TlAgI2 [I4/mcm] by r2SCAN+rVV10 -> volume per atom 32.9 Å^3/atom [lab value: volume 33.30 Å³/atom (diffraction)]
double perovskite strontium yttrium tantalate by r2SCAN -> formation enthalpy -3.47 eV/atom
MgO [P63/mmc] by HSE06 -> calculated smallest direct band-gap energy Eg,dir 6.25 eV [lab value: MgO (Fm-3m): band gap 7.77 eV (reflectance)]
(111)-oriented CsCl-type MgHg surface by r2SCAN -> surface energy σ 0.69 J m⁻²